Calculated properties

Cr5Si3 [I4/mcm] | DFT-LDA | lattice constant a: 8.913 Å | lattice constant c: 4.491 Å; vs expt.: a = 9.17, c = 4.636 Å (tetragonal, X-ray diffraction)
CeSn3 [Pm-3m] | HSEsol | lattice constant a: 4.695 Å; vs expt.: a = 4.71 Å (L1_2)
RhSn2 [I4/mcm] | r2SCAN meta-GGA | lattice constant a: 6.436 Å | lattice constant c: 5.724 Å; vs expt.: a = 6.4, c = 5.64 Å (C16, above 500 C form)
Pb4(BO3)2(SO4) [P21/c] | vdW-DF2 | lattice constant a: 7.076 Å | lattice constant b: 16.468 Å | lattice constant c: 9.927 Å | cell angle β: 110.57 degrees
CsNbB2O6 [Pmn21] | DFT-LDA | lattice constant a: 7.502 Å | lattice constant b: 3.906 Å | lattice constant c: 9.605 Å; vs expt.: a = 7.527, b = 3.988, c = 9.717 Å (diffraction, on the paper's own axes)
A15 Cr3Ga [Pm-3n] | B3LYP | lattice constant a: 5.016 Å; vs expt.: a = 4.65 Å (A15)
SbO2 [Pna21] | vdW-DF-cx | lattice constant a: 5.471 Å | lattice constant b: 4.842 Å | lattice constant c: 11.821 Å; vs expt.: a = 5.436, b = 4.81, c = 11.76 Å (diffraction, on the paper's own axes)
sodium trihydrogen selenite [P21/c] | r2SCAN+D4 | lattice constant a: 5.774 Å | lattice constant b: 4.761 Å | lattice constant c: 11.550 Å | cell angle β: 118.50 degrees
lutetium mononitride [Fm-3m] | r2SCAN+rVV10 | lattice constant a: 4.722 Å; vs expt.: a = 4.76 Å (powder)
half-Heusler BiLuPt | r2SCAN meta-GGA | lattice constant a: 6.629 Å; vs expt.: a = 6.58 Å (half-Heusler (MgAgAs type), single crystal, X-ray diffraction)
Ge3Mo5 [P63/mcm] | vdW-DF-cx | lattice constant a: 7.388 Å | lattice constant c: 5.095 Å
scheelite-type strontium molybdate | DFT (PBE) | lattice constant a: 5.465 Å | lattice constant c: 12.194 Å; vs expt.: a = 5.39, c = 12.021 Å (diffraction)
Pb2NbO2(SeO3)2Cl [P21] | DFT (PBEsol) | lattice constant a: 8.572 Å | lattice constant b: 5.405 Å | lattice constant c: 10.717 Å | cell angle β: 111.95 degrees
NaCl-type lanthanum monoselenide | revPBE+D3 | lattice constant a: 6.007 Å; vs expt.: a = 6.048 Å (diffraction)
Pb2MnO4 [P-421c] | HSE06 hybrid DFT | lattice constant a: 12.932 Å | lattice constant c: 5.116 Å; vs expt.: a = 12.773, c = 5.142 Å (diffraction)
B11 AuTi [P4/nmm] | BEEF-vdW | lattice constant a: 3.351 Å | lattice constant c: 6.203 Å; vs expt.: a = 3.335, c = 6.028 Å
uranium trisilicide [Pm-3m] | rVV10 | lattice constant a: 4.059 Å; vs expt.: a = 4.03 Å (cubic, X-ray diffraction)
orthorhombic Sb2Se3 [Pnma] | r2SCAN meta-GGA | lattice constant a: 12.448 Å | lattice constant b: 4.001 Å | lattice constant c: 11.766 Å; vs expt.: a = 11.68 Å (300 K, on the paper's own axes)
trirutile zinc tantalate | r2SCAN+rVV10 | lattice constant a: 4.724 Å | lattice constant c: 9.177 Å
Ag2NbP2S8 [Pnma] | vdW-DF3-opt2 | lattice constant a: 12.114 Å | lattice constant b: 26.643 Å | lattice constant c: 6.739 Å; vs expt.: a = 12.219, b = 26.372, c = 6.752 Å (diffraction, on the paper's own axes)
CuNb2Se12Tl3 [P21/c] | r2SCAN meta-GGA | lattice constant a: 9.738 Å | lattice constant b: 13.574 Å | lattice constant c: 17.126 Å | cell angle β: 118.13 degrees
B3HLiNaO8Si [P21/c] | SCAN | lattice constant a: 6.721 Å | lattice constant b: 13.769 Å | lattice constant c: 7.642 Å | cell angle β: 124.17 degrees
tetragonal LaC2 [I4/mmm] | RPBE | lattice constant a: 3.992 Å | lattice constant c: 6.608 Å; vs expt.: a = 3.93, c = 6.57 Å (CaC2 type)
C11b CuHf2 | optB88-vdW | lattice constant a: 3.168 Å | lattice constant c: 11.104 Å; vs expt.: a = 3.17, c = 11.133 Å (MoSi2 type)
zinc-blende GaAs [F-43m] | PBE0 | lattice constant a: 5.676 Å; vs expt.: a = 5.652 Å (zinc blende)
Cs2MgSe8Sn3 [P212121] | LAK | lattice constant a: 8.070 Å | lattice constant b: 13.104 Å | lattice constant c: 18.923 Å; vs expt.: a = 7.905, b = 12.766, c = 18.474 Å (293 K, diffraction, on the paper's own axes)
molybdenum antimonide [Im-3m] | r2SCAN+D4 | lattice constant a: 9.587 Å; vs expt.: a = 9.551 Å (cubic Ir3Ge7-type, powder X-ray diffraction)
pyrite-type ruthenium diselenide | optB86b-vdW | lattice constant a: 5.975 Å; vs expt.: a = 5.934 Å (pyrite)
NaSi3BO8 [P-1] | r2SCAN meta-GGA | lattice constant a: 6.816 Å | lattice constant b: 7.184 Å | lattice constant c: 7.437 Å | cell angle α: 115.43 degrees | cell angle β: 100.66 degrees | cell angle γ: 107.00 degrees; vs expt.: a = 7.839, b = 12.373, c = 6.807 Å (triclinic feldspar, B ordered in T1o, single crystal, 300 K, C-1 setting, single-crystal X-ray diffraction, on the paper's own axes)
ferric selenite [P63/m] | BLYP | lattice constant a: 8.322 Å | lattice constant c: 7.601 Å; vs expt.: a = 7.872, c = 7.326 Å (single crystal, single-crystal X-ray diffraction)
A15 GaMo3 | r2SCAN-L | lattice constant a: 4.957 Å; vs expt.: a = 4.945 Å (A15)
Bi2Cl3Cs3I6 [P-3m1] | SCAN | lattice constant a: 8.300 Å | lattice constant c: 10.063 Å; vs expt.: a = 8.244, c = 10.034 Å (trigonal layered <111> halide perovskite, 300 K, synchrotron powder XRD refinement)